Calculated properties

Task: estimate the RPBE result for Mn₂BiBr (#156).
Answer: net moment 0.00 μB per atom

Task: estimate the LDA result for Fe3Ni (Fm-3m) (at 6 GPa).
Answer: net moment 2.06 μB per atom

Task: estimate the r2SCAN result for MnSn₂ (#140) (uniaxial strain ε = +1% along [100]).
Answer: net moment 0.91 μB per atom

In the lab, Mn2Sb (P4/nmm) shows a saturation moment per atom of 0.627 μB (0 K, absolute saturation).
Q: What does WC give for Mn₂Sb (#129) (ferromagnetic (110) planes stacked antiferromagnetically)?
A: The net moment is 0.50 μB per atom.

Q: What does PBE give for MnFePtNi (#47)?
A: The net moment is 0.00 μB per atom.

Q: What does PBE give for MnFePt₂ (#123) (with the lattice vectors of MnFeNi₂)?
A: The net moment is 1.24 μB per atom.

Task: estimate the PBEsol result for VCo₂Ge (#225) (under an applied pressure of 4 GPa).
Answer: net moment 0.67 μB per atom

Q: What does PBEsol give for spinel LiV₂O₄ (+0.75% equibiaxial strain in (001))?
A: The net moment is 0.39 μB per atom.

Q: What does LDA (VWN) give for MoVS4 (P-6m2) (+0.5% biaxial strain in the (0001) plane)?
A: The net moment is 0.00 μB per atom.

Q: What does PBEsol give for Li₂NiTiS₄ (#10)?
A: The net moment is 0.05 μB per atom.

Q: What does PBE+D3(BJ) give for W2MoReSe8 (P3m1) (at 6 GPa)?
A: The net moment is 0.00 μB per atom.

Q: What does TPSS give for KTiPCl (R3m)?
A: The net moment is 0.25 μB per atom.

Q: What does PBEsol give for a sheet of MnPO₃ (remark: not the ground state)?
A: The net moment is 1.00 μB per atom.

Task: estimate the HSEsol result for Suzuki-type Li₆CoCl₈ (-0.8% equibiaxial strain in (111)).
Answer: net moment 0.20 μB per atom

Experiment gives unstrained Ni (fcc, Fm-3m) a saturation moment per atom of 0.606 μB (0 K).
Q: What does PBEsol give for hcp Ni (+1.5% equibiaxial strain in (0001))?
A: The net moment is 0.64 μB per atom.

Experiment gives unstrained Fe0.5Ni0.5 (alloy, Fm-3m) a saturation moment per atom of 1.65 μB (magnetisation).
Task: estimate the optB88-vdW result for NiFe (P-6m2) (+4.5% shear strain between [1-100] and [0001]).
Answer: net moment 1.55 μB per atom

Q: What does PBE give for Co₂Pt₂PdNi (#12) (under an applied pressure of 6 GPa)?
A: The net moment is 0.92 μB per atom.

Q: What does r2SCAN give for Mn₂Tc₂O₇ (#141)?
A: The net moment is 0.00 μB per atom.

Task: estimate the PBE+U result for LiMn₈O₁₃ (#148).
Answer: net moment 1.41 μB per atom

Q: What does HSEsol give for a sheet of MgFeClBr3 (+2% uniaxial strain in its plane, at right angles to a shortest lattice vector)?
A: The net moment is 0.67 μB per atom.

Experimentally, unstrained Fe3Al (Fm-3m) has a saturation moment per atom of 1.3 μB.
Task: estimate the PBE result for D03-ordered Fe₃Al (with the lattice vectors of Fe₃Ga).
Answer: net moment 1.50 μB per atom

Q: What does r2SCAN give for PtCoNi6 (P4/mmm)?
A: The net moment is 0.88 μB per atom.

Q: What does LDA give for MnFe2 (C2/m) (-1.2% uniaxial strain along [001])?
A: The net moment is 0.00 μB per atom.

Q: What does rev-vdW-DF2+U give for Ni₃SO₆ (#146) (+1.5% equibiaxial strain in (0001)) (remark: not the ground state)?
A: The net moment is 0.60 μB per atom.

Task: estimate the PBE result for KLaCr₂O₆ (#123) (under an applied pressure of 8 GPa).
Answer: net moment 0.40 μB per atom

Q: What does LDA give for CoCu₃ (#187)?
A: The net moment is 0.37 μB per atom.

Task: estimate the LDA result for CrTiN2 (P4/mmm).
Answer: net moment 0.59 μB per atom

Q: What does PBE give for NbVO₄ (#31) (uniaxial strain ε = +2.25% along [010])?
A: The net moment is 0.32 μB per atom.

Q: What does PBE+D3(BJ) give for ReSTe (#187) (under an applied pressure of 8 GPa) (remark: doubtful)?
A: The net moment is 0.06 μB per atom.

Q: What does r2SCAN give for Pb₃Cr₂O₆ (#167)?
A: The net moment is 0.00 μB per atom.

Measurements on FePd3 (Pm-3m) find a saturation moment per atom of 1.09 μB (experimental moment per formula unit).
Q: What does PBEsol give for L12 FePd₃?
A: The net moment is 1.08 μB per atom.

Q: What does PBEsol give for SrCaRh3O8 (R3m)?
A: The net moment is 0.04 μB per atom.